Simulation summary

FeB (Cmcm, no. 63) by LDA → atomic volume 8 Å3/atom [experiment: FeB (Pnma): volume = 8.23 Å³/atom (300 K, diffraction)]
RbMgAsBrCl5 (P1) by r2SCAN+SOC → atomic volume 31 Å3/atom